DFT results

When half-Heusler MnPtSn in F-43m is calculated with LDA, the N(E) within ~0.4 eV of EF is 0.649 states/eV per atom, the spin polarisation in the vicinity of the Fermi level is -15.91 % and the largest local magnetic moment (spin contribution) is 3.506 Bohr magnetons. When it is measured, the ordered moment is 3.52 μB (cubic half-Heusler, for Mn, 2 K, powder neutron diffraction). When a neutral zirconium vacancy in Zr2Sn in I4/mcm, tetragonal (periodic cell with 24 atoms) is calculated with r2SCAN+SOC, the N(E) within ~0.4 eV of EF is 0.622 states/eV per atom. When Pt substituting for Au (next to 11 Au and 1 Ti) in TiAu8 in I4/mmm (1 in 24) is calculated with r2SCAN+SOC, the N(E) within ~0.4 eV of EF is 0.639 states/eV per atom. We ran LDA on a neutral native yttrium interstitial in SrY2Al9 in R-3m, rhombohedral (periodic cell with 48 atoms) and found that its N(E) within ~0.4 eV of EF is 0.490 states/eV per atom. We ran vdW-DF-cx on a neutral tantalum vacancy in TaRuCo2 in I4/mmm, tetragonal (periodic cell with 32 atoms) and found that its N(E) within ~0.4 eV of EF is 1.281 states/eV per atom. We ran PBEsol on Sc6TaO12 in R-3, rhombohedral and found that its N(E) within ~0.4 eV of EF is 0.582 states/eV per atom, its shear modulus (VRH average) is 68.21 GPa, its polycrystalline Young's modulus (Hill) is 180.3 GPa, its elastic tensor component C11 is 252.6 GPa, its elastic tensor component C12 is 135.4 GPa and its elastic tensor component C13 is 109.1 GPa. We ran HSE06 on a neutral P interstitial in SrPd3P in C2/m (30-atom cell) and found that its N(E) within ~0.4 eV of EF is 0.255 states/eV per atom. We ran HISS on Hf2CrSi2 in P4/mbm, tetragonal and found that its N(E) within ~0.4 eV of EF is 0.274 states/eV per atom.